Calculated properties

Calculations on Li2MgCl4 (space group Imma) with r2SCAN yield a density of 2.12 g/cm³, an energy above competing phases of -4 meV/atom and a cohesive energy of 3.55 eV/atom.
Calculations on ScCo2B2 (space group I4/mmm) (compare: mixture) with RPBE yield a volume in RPBE of 10.44 Å³ per atom and a formation energy in RPBE of -0.583 eV per atom.
Calculations on L21 Cu2ZrIn with PBE yield a volume of 16.7 Å³/atom. In experiments on it, the volume is 16.15 Å³/atom (diffraction).
With r2SCAN+rVV10, we obtain for Tl2BeSe4 (space group I-42m) a formation energy of -0.31 eV/atom.
Calculations on La3SnC (space group Pm-3m) with r2SCAN yield a density of 6.38 g/cm³, a cohesive energy of 5.15 eV/atom and a states at Fermi level of 0.484 per eV per atom.
With r2SCAN, we obtain for TlFeO2 (space group P1) a net magnetic moment of 0.00 μB/atom.
With PBE, we obtain for KTl2Bi (space group Fm-3m) a formation energy of -0.21 eV/atom.
Calculations on HClO (space group I-4) with r2SCAN+D4 yield a density of 1.37 g/cm³ and an energy above competing phases of 191 meV/atom.
Calculations on PtRuF6 (space group R-3) with r2SCAN+rVV10 yield a net magnetic moment of 0.00 μB/atom.
With PBE, we obtain for D022 VNi3 a volume of 11.2 Å³/atom. Experimentally, it has a volume of 11.14 Å³/atom (diffraction).
Calculations on PtV2Br6 (space group P-31m) with r2SCAN+U+rVV10 yield a net magnetic moment of 0.00 μB/atom.
With HSE06, we obtain for RbNa(BF4)2 (space group R32) a net magnetic moment of 0.00 μB/atom.
With r2SCAN+rVV10, we obtain for RbRu2O4F3 (space group Cm) a formation energy of -1.67 eV/atom.
Calculations on hocartite (Ag2FeSnS4) with HSE06 yield a theoretical least direct gap of 1.82 eV and a density of 4.60 g/cm³. Experimentally, it has a density of 4.77 g/cm³ (hocartite, tetragonal).
Calculations on MnCuAl (space group I4mm) with r2SCAN yield a largest atomic moment of 3.65 μB, a magnetisation of 0.00 T, a size of the spin polarisation at Fermi level of 0.0 % and a lead of parallel spins over the best other order of -23 meV per magnetic atom.
With r2SCAN, we obtain for cubic double perovskite NaBa2OsO6 a largest atomic moment of 0.44 μB, a magnetisation of 0.08 T, a size of the spin polarisation at Fermi level of 97 % and a lead of parallel spins over the best other order of 13 meV per magnetic atom. Experimentally, NaBa2OsO6 (Fm-3m) has a saturation moment per atom of 0.02 μB (double perovskite).
With r2SCAN+rVV10, we obtain for KTaTe3 (space group P63/mmc) a volume of 33.2 Å³/atom. Measurements on KTaTe3 (P21/c) find a volume of 33.06 Å³/atom (293 K, diffraction).
Calculations on TiO2 (space group P-3m1) with r2SCAN yield a density of 4.24 g/cm³, an energy above competing phases of 118 meV/atom and a cohesive energy of 6.66 eV/atom. In the lab, TiO2 (phase not stated) shows a cohesive energy of 1916 kJ/mol (atomization enthalpy from thermochemical formation enthalpies). In the lab, TiO2 (rutile, P42/mnm) shows a density of 4.3 g/cm³ (specific gravity).
Calculations on KAlSbCl7 (space group Cc) with PBE yield a formation energy of -1.45 eV/atom.
With r2SCAN, we obtain for Na2Tl5Bi (space group I4/mmm) a theoretical band gap of 0.00 eV.
With r2SCAN, we obtain for Zr2Co17 (space group R-3m) a net magnetic moment of 1.45 μB/atom.
Calculations on MnPdF6 (space group P21/c) with r2SCAN+U yield a volume of 13.0 Å³/atom.
Calculations on BaAlBO4 (space group R3c) with r2SCAN yield a volume of 13.5 Å³/atom.
With r2SCAN, we obtain for LiPaF6 (space group Fm-3m) a formation energy of -3.82 eV/atom.
Calculations on CePtIn2 (space group Cmcm) with PBE yield a formation energy of -0.67 eV/atom.
Calculations on CaBi2Te2S2 (space group R-3m) with rev-vdW-DF2 yield a theoretical band gap of 0.70 eV.
With r2SCAN+U, we obtain for CeGdSc2O6 (space group Pmc21) a formation energy of -3.90 eV/atom.
Calculations on Ti2Nb4HgZn (space group Pmmm) with r2SCAN yield a net magnetic moment of 0.00 μB/atom.
Calculations on LiTiSi2O6 (space group C2/c) with r2SCAN yield a density of 3.23 g/cm³, an energy above competing phases of 2 meV/atom and a cohesive energy of 6.24 eV/atom.
Calculations on Tl2TiBr6 (space group P4/mnc) with HSE06 yield a theoretical least direct gap of 2.48 eV.
Calculations on Gd2CdS4 (space group I-42d) with PBE yield a net magnetic moment of 0.00 μB/atom.
Calculations on LaRu2As2 (space group I4/mmm) with r2SCAN+rVV10 yield a density of 8.67 g/cm³, an energy above competing phases of 6 meV/atom, a cohesive energy of 5.62 eV/atom and a states at Fermi level of 0.45 per eV per atom.